First-principles data

[r2SCAN+rVV10] CsNaHfCl6 in F-43m, No. 216: formation energy from the elements = -2.26 eV atom⁻¹
[r2SCAN+D4] C4N4Se in C2/c, No. 15: volumetric mass density = 2.01 g/cc, energy above the convex hull of competing phases = 551 meV per atom
[DFT (r2SCAN)] La2SnI2 in P-3m1, No. 164: formation energy from the elements = -1.44 eV atom⁻¹
[DFT (r2SCAN)] SiAsH in P213: total magnetic moment per atom = 0.00 μ_B/atom
[DFT (r2SCAN)] NaInF4 in P21/c, No. 14: calculated smallest direct gap = 5.25 eV
[r2SCAN+rVV10] TlI7 in P21/m, No. 11: mean atomic volume = 43.3 A^3/atom
[DFT-PBE] NaLi(BF4)2 in F-43m: formation energy from the elements = -2.88 eV atom⁻¹
[DFT-PBE] BaZn2Ge2 in I4/mmm, No. 139: mean atomic volume = 22.2 A^3/atom
[DFT-PBE] NaYBr4 in P2/m, No. 10: incompressibility = 4 GPa
[DFT-PBE] Ta2MnCo5B2 in P4/mbm, No. 127: mean atomic volume = 11.0 A^3/atom
[DFT (r2SCAN)] Ba4Cu3SnO9 in Pm-3n: total magnetic moment per atom = 0.00 μ_B/atom
[DFT-PBE] YHBr2 in P63/mmc, No. 194: total magnetic moment per atom = 0.00 μ_B/atom
[r2SCAN+U] NaFeO3 in Fddd, No. 70: volumetric mass density = 3.81 g/cc, energy above the convex hull of competing phases = 161 meV per atom
[DFT (r2SCAN)] trinickel phosphide (Ni3P) in I-4, No. 82: formation energy from the elements = -0.44 eV atom⁻¹ [experimental value: formation enthalpy -202.5 kJ/mol (Fe3P type, from red phosphorus)]
[DFT (r2SCAN)] LaPt2Si in Cmcm, No. 63: mean atomic volume = 20.0 A^3/atom
[r2SCAN+U] Na5Fe4O9 in C2/m: calculated E_g = 0.00 eV
[DFT-PBE] silver metavanadate (AgVO3) in C2/m, No. 12: mean atomic volume = 59.2 A^3/atom [experimental value: AgVO3 (C2/c): volume 14.08 Å³/atom (diffraction)]
[DFT (r2SCAN)] CsKSrBr4 in Imma: calculated E_g = 4.70 eV
[r2SCAN+rVV10] KTaSe3 in Cmc21: total magnetic moment per atom = 0.00 μ_B/atom
[hybrid DFT (HSE06)] KNdTe4 in P4/nbm, No. 125 (remark: 4f levels left out): calculated E_g = 0.77 eV
[DFT (r2SCAN)] NaScTi2O6 in Pmc21, No. 26: mean atomic volume = 10.4 A^3/atom
[r2SCAN+rVV10] cadmium metavanadate (CdV2O6) in Pm, No. 6: total magnetic moment per atom = 0.00 μ_B/atom
[r2SCAN+rVV10] CsTcBr3 in Pm-3m, No. 221: volumetric mass density = 4.78 g/cc, energy above the convex hull of competing phases = 242 meV per atom, cohesive energy (E_coh) = 3.36 eV atom⁻¹
[r2SCAN+rVV10] Cs2TcNCl5 in I4mm, No. 107: formation energy from the elements = -1.48 eV atom⁻¹